| Formula | Space group | Case | Functional | Remark | Result | observed |
|---|---|---|---|---|---|---|
| TiSiN2O | Cc | (010) in-plane biaxial strain of +1.2% | B3LYP | - | calculated band gap Eg 4.05 eV | - |
| Sn2SSe | Pmm2 | +1% biaxial strain in the (001) plane | DFT-PBE | - | unit-cell edge length a 4.235 Å; b lattice parameter 6.020 Å; c lattice constant 4.257 Å; theoretical density 5.331 g/cc; average distance from each atom to its closest neighbor 2.863 Å; min. Sn–1NN distance 2.782 Å | - |
| Sr2AlMnO5F | Pmmm | - | MACE-MPA-0 (machine-learned potential) | not the ground state | cell volume per atom 11.5 Å3/atom | - |
| Be3Zn3S4Se2 | Cm | under uniaxial strain of -0.5% in the [001] direction | DFT-PBE | - | harmonic mean of the directional hole effective masses 0.435 m_e; energy relative to the unstrained structure 0.187 meV/atom; axial stress under uniaxial loading (tensile positive) -0.577 GPa | - |
| CdHgZn2S4 | Cm | (010) in-plane biaxial strain of -2.4% | Stillinger-Weber (force field) | - | cell volume per atom 21.7 Å3/atom | - |
| In2TeSe | R3m | - | r2SCAN+rVV10 | - | me* 0.09 m_e | - |
| orthorhombic BaTiO3 | - | - | rigid-ion Morse (force field) | doubtful | cell volume per atom 12.8 Å3/atom | volume 12.87 Å³/atom (diffraction) |
| CaGa2C2 | P2/m | - | WC | - | cell volume per atom 14.6 Å3/atom | - |
| Ta2S5 | I4/mmm | under 3 GPa | DFT-r2SCAN | - | cell volume per atom 32.2 Å3/atom | - |
| BaBiS2F | P4/nmm | - | PBE+D3(BJ) | - | cell volume per atom 24.4 Å3/atom | - |
| Na8Fe5O10 | Cm | - | PBE+U | - | largest on-site spin moment 3.720 Bohr magnetons | - |
| Na6PBi | R-3m | (0001) in-plane biaxial strain of +1.2% | PBE+D3(BJ) | - | cell volume per atom 23.8 Å3/atom | - |
| Cs2AgGaCl6 | P-3m1 | +2.4% strain along [0001], no Poisson relaxation | HSE06@PBE | - | calculated Eg^dir 3.949 eV | - |
| CaSiO3 | Pm-3m | in the unit cell of PbSiO3 | MACE-MPA-0 (machine-learned potential) | - | bulk modulus K 102 GPa | unstrained CaSiO3 (perovskite, Pm-3m): bulk modulus 232 GPa (X-ray diffraction compression) |
| BaLi2Se2 | I4/mmm | - | DFT-PBEsol | doubtful | me* 0.46 m_e | - |
| Pb3ZrTi2O9 | Cmmm | - | DFT-r2SCAN | doubtful | harmonic mean of the directional hole effective masses 0.514 m_e | - |
| Na2La2Ti3O10 | I4/mmm | - | r2SCAN+D3(BJ) | - | calculated band gap Eg 2.59 eV | band gap 3.5 eV (powder) |
| Co5Rh | Pmm2 | - | MACE-MPA-0 (machine-learned potential) | - | bulk modulus K 207 GPa | - |
| ZnVO3 | Cmcm | - | DFT-r2SCAN | doubtful | me* 1.85 m_e | - |
| ZrRuN2 | P4/mmm | - | DFT-PBEsol | - | longitudinal wave speed cL in a polycrystal 6.880 km/s; transverse elastic wave velocity in the polycrystal 3.143 km/s; elastic Debye temperature θD 477.8 K | - |
| Mg4CuGaO6 | P2/m | - | DFT-PBEsol | - | ΔHf -2.22 eV atom⁻¹ | - |
| SnGe5N8 | F-43m | under uniaxial strain of +0.8% in the [001] direction | GLLB-SC | - | calculated Eg^dir 2.363 eV | - |
| double perovskite Ba2YNbO6 | - | - | PET-OMat-S (machine-learned potential) | - | longitudinal wave speed cL in a polycrystal 6.325 km/s; transverse elastic wave velocity in the polycrystal 3.612 km/s; elastic Debye temperature θD 478.2 K | - |
| orthorhombic FeSe2 | - | - | DFT-PBEsol | doubtful | cell volume per atom 15.9 Å3/atom | volume 16.52 Å³/atom (198 K, diffraction) |
| In4AlN2Sb3 | R3m | - | PET-MAD-S 1.6 (machine-learned potential) | - | bulk modulus K 59 GPa | - |
| Ba2NdSbO6 | R-3 | under uniaxial strain of -2.4% in the [0001] direction | DFT-PBEsol | - | net spin moment 0.30 μB per atom | - |
| TaV3C4 | P-6m2 | - | DFT (LDA) | without LO-TO splitting | maximum zone-center phonon frequency (no LO-TO splitting) 796 1/cm | - |
| HgO2 | Pa-3 | - | DFT-PBE | without LO-TO splitting | maximum zone-center phonon frequency (no LO-TO splitting) 757 1/cm | - |
| ScInCd2Al2O8 | Pm | under 3 GPa | DFT-r2SCAN | - | cell volume per atom 11.8 Å3/atom | - |
| TaNbBi2 | Imm2 | - | DFT-r2SCAN | without LO-TO splitting | maximum zone-center phonon frequency (no LO-TO splitting) 207 1/cm | - |
| SnSSe | - | isolated sheet | PBEsol+SOC | - | harmonic mean of the directional hole effective masses 0.315 m_e | - |
| rutile GeO2 | P4_2/mnm | (001) in-plane biaxial strain of +0.75% | rSCAN | - | calculated Eg^dir 1.680 eV | unstrained GeO2 (rutile, P42/mnm): band gap 4.68 eV (10 K, optical absorption) |